Calculated properties

Q: What does HSE06 give for Al3As2Sb (I-4m2) (-4.5% biaxial strain in the (001) plane, other dimensions held)?
A: The computed VBM–CBM gap is 1.41 eV.

Task: estimate the PBEsol result for NbTaZrHfGe2 (C2/c).
Answer: electronic DOS in a window of about ±0.4 eV centered on the Fermi energy 0.498 states/eV per atom, polycrystalline shear modulus in the Voigt-Reuss-Hill approximation 68.76 GPa, Young's modulus E in the Hill approximation 180.6 GPa, highest Γ-point phonon frequency of the simulation cell 280.6 1/cm, mixing energy relative to Zr2TaNbGe2 and Hf2TaNbGe2 in the Immm structure 0.387 meV per atom and Voigt-Reuss-Hill Poisson ratio ν_VRH 0.314

Task: estimate the OFR2 result for Hf2Ge (I4/mcm).
Answer: volume 18.8 Å³ per atom

Q: What does r2SCAN+D3(BJ) give for TeSeO4 (Pmc2_1) (remark: doubtful)?
A: The b-axis lattice constant is 4.294 Å and the unit cell dimension c is 7.888 Å.

Task: estimate the PBEsol result for SnCdAgCuS2Se2 (P1).
Answer: computed VBM–CBM gap 0.00 eV

Q: What does r2SCAN+D3(BJ)+SOC give for Hf2TeSeS8 (P-1)?
A: The volume is 22.7 Å³ per atom.

Q: What does r2SCAN give for RbHS (Cmcm) (-1% equibiaxial strain in (001))?
A: The largest S–ligand distance in the first coordination shell is 1.347 Å and the out-of-plane strain normal to (001) is 0.694 %.

Q: What does HSE06 give for Cd2SeTe (R3m) (remark: doubtful: it includes the strain energy of another functional's geometry)?
A: The formation energy per atom is -0.65 eV/atom.

Q: What does r2SCAN give for CaO (P6_3/mmc) (-0.75% equibiaxial strain in (0001))?
A: The volume is 13.6 Å³ per atom.
Measurements on unstrained CaO (Fm-3m) find a volume of 13.94 Å³/atom (298 K, diffraction).

Q: What does r2SCAN give for Sn2InPdBa (I4mm)?
A: The phonon-limited in-plane resistivity ρab at 300 K is 24.86 μΩ-cm, the 300 K lattice-scattering resistivity along c is 21.83 μΩ-cm, the λe-ph is 0.331 and the mean free path of electrons at 300 K is 11.35 nm.

Q: What does DD-RSH-CAM give for Ga2AlInSc2N6 (Pm)?
A: The computed VBM–CBM gap is 2.78 eV.

Q: What does SevenNet-l3i5 (machine-learned potential) give for In2CuAgNi2 (P3m1) (-2% equibiaxial strain in (11-20))?
A: The volume is 15.4 Å³ per atom.